First-principles data

## cubic V3In2N (P4_132, no. 213)
PET-OMat-S (machine-learned potential) results
longitudinal speed of sound in a polycrystal: 5.596 km/s
transverse speed of sound in a polycrystal: 2.910 km/s
elastic Debye temperature: 400.8 K

## orthorhombic RuOS (Cmmm, no. 65)
PBE results
formation energy: -0.5 eV per atom

## orthorhombic AgCuAl2 (Pmm2, no. 25)
PET-MAD-S 1.6 (machine-learned potential) results
remark: without LO-TO splitting
highest zone-center phonon: 320 cm⁻¹

## monoclinic HfZr2O6 (C2, no. 5)
PBEsol results
electron effective mass: 0.63 electron masses

## rhombohedral Al5NP2As2 (R3m, no. 160), with the lattice vectors of Ga5NP2As2
LDA results
theoretical band gap: 0.0 eV

## BaCaMgTeO6 (F-43m)
PBEsol results
remark: doubtful
hole mass (harmonic mean over directions): 1.113 m_e

## rhombohedral IrCo (R-3m, no. 166), ε_biax = -1.6% in the (0001) plane
PBE results
density of states within about 0.4 eV of the Fermi level: 1.235 states/eV per atom
largest spin moment on one atom: 1.446 μB

## tetragonal calcium titanium trioxide
r²SCAN results
lattice constant a: 5.372 Å
lattice constant c: 7.794 Å
density: 4.014 g/cm³
mean distance to the nearest neighbour: 2.046 Å
shortest distance from Ti to its first shell of neighbours: 1.949 Å
longest distance from Ti to its first shell of neighbours: 1.950 Å
lab value: a = 5.498, c = 7.783 Å (tetragonal I4/mcm, high-temperature phase, above 1498 K transition); CaTiO3 (perovskite, Pnma): density = 4.0439 g/cm³ (X-ray)

## w-boron nitride (P6_3mc, no. 186), ε_biax = +2% in the (10-10) plane
HSE06 results
theoretical smallest direct gap: 9.570 eV
lab value: BN (hexagonal (layered), P63/mmc): smallest direct gap = 6.42 eV (film, 300 K, photocurrent excitation spectroscopy)

## orthorhombic In2Ga4AlAs7 (Imm2, no. 44)
PBE results
remark: doubtful: the gap is so narrow that the bands may be inverted
hole mass (harmonic mean over directions): 0.057 m_e

## MnFeCo2Ni4 (Pmm2), +0.75% biaxial strain in the (001) plane
MACE-MPA-0 (machine-learned potential) results
energy relative to the unstrained cell: 0.821 meV/atom
mean in-plane stress, positive in tension: 1.529 GPa

## orthorhombic W2VN3 (Pmn2_1, no. 31)
PBE results
volume: 10 Å³ per atom

## monoclinic ordered Ga0.5Al0.5P (Cm, no. 8), Cm site ordering, fraction of unlike pairs = 44%
PBEsol results
volume: 20 Å³ per atom

## fluorite titanium(IV) oxide
PBE results
Poisson's ratio (Hill average): 0.350
lab value: TiO2 (rutile, P42/mnm): Poisson's ratio = 0.29

## monoclinic lanthanum orthotantalate (P2/c, no. 13), with the lattice vectors of YTaO4
PBE results
theoretical band gap: 4.0 eV

## tetragonal Li2CrF6 (P4_2/mnm, no. 136)
PBEsol results
formation energy: -2.7 eV per atom

## diamond cubic elemental silicon
SevenNet-l3i5 (machine-learned potential) results
volume: 20 Å³ per atom
lab value: volume = 20.02 Å³/atom (298 K, diffraction)

## hexagonal CaCdZn10 (P6/mmm, no. 191), [11-20] axis strained uniaxially by +1.2%
r²SCAN results
density of states within about 0.4 eV of the Fermi level: 0.317 states/eV per atom
uniaxial stress, positive in tension: -0.286 GPa

## ordered InSe0.5S0.5, sheet
PBEsol+D3 results
remark: doubtful
hole mass (harmonic mean over directions): 3.810 m_e

## orthorhombic disodium metasilicate (Cmc2_1, no. 36), ε_biax = +2% in the (010) plane
WC results
energy relative to the unstrained cell: 3.414 meV/atom
mean in-plane stress, positive in tension: 2.067 GPa

## trigonal PbHgS2 (P3m1, no. 156)
HSE06@PBE results
theoretical band gap: 1.4 eV

## tetragonal Ba2MnFeO6 (P4/mmm, no. 123)
PBE results
volume: 12 Å³ per atom

## γ-copper monoiodide (F-43m, no. 216), ε_biax = +2% in the (111) plane
RPBE+U results
hole mass (harmonic mean over directions): 0.601 m_e
energy relative to the unstrained cell: 3.896 meV/atom
mean in-plane stress, positive in tension: 1.037 GPa
lab value: unstrained CuI (F-43m): hole mass = 1.4 m_e (from emission band temperature shift, exciton-electron collision emission)

## monoclinic ordered GeS0.25Se0.25Te0.5 (Pm, no. 6), shear strain of +2.25% between the [100] and [010] directions
GLLB-SC results
hole mass (harmonic mean over directions): 0.206 m_e

## orthorhombic Zr2VRu3Si3 (Amm2, no. 38)
SevenNet-0 (machine-learned potential) results
bulk modulus: 185 GPa

## Ag4Cu5Sn2Sb (Cm)
PET-MAD-S 1.6 (machine-learned potential) results
remark: doubtful: it relaxed to a cell whose proportions differ from the given one's by over 8%
bulk modulus: 98 GPa

## hexagonal NbFeB (P-62m, no. 189)
PBEsol results
lattice constant a: 5.920 Å
lattice constant c: 3.174 Å
density: 8.253 g/cm³
mean distance to the nearest neighbour: 2.254 Å
lab value: a = 6.015, c = 3.222 Å (ZrNiAl type (ordered Fe2P), X-ray diffraction)

## hexagonal In2Mn2N3Cl3 (P-6m2, no. 187), with the lattice vectors of Y2Mn2N3Cl3
HSE06 results
theoretical band gap: 0.0 eV

## SrCaTi2O6 (Cmcm)
rigid-ion Morse (force field) results
volume: 12 Å³ per atom

## cubic Ni2AgSn (F-43m, no. 216)
RPBE results
density of states within about 0.2 eV of the Fermi level: 0.700 states/eV per atom
mean Fermi velocity: 5.129 10⁵ m/s

## Si7C3 (R3m), +1.5% biaxial strain in the (0001) plane, other dimensions held
BLYP results
density of states within about 0.2 eV of the Fermi level: 0.127 states/eV per atom
mean in-plane stress, positive in tension: 2.912 GPa

## orthorhombic ZrWTi2Si4 (Pmm2, no. 25)
rev-vdW-DF2 results
theoretical band gap: 0.0 eV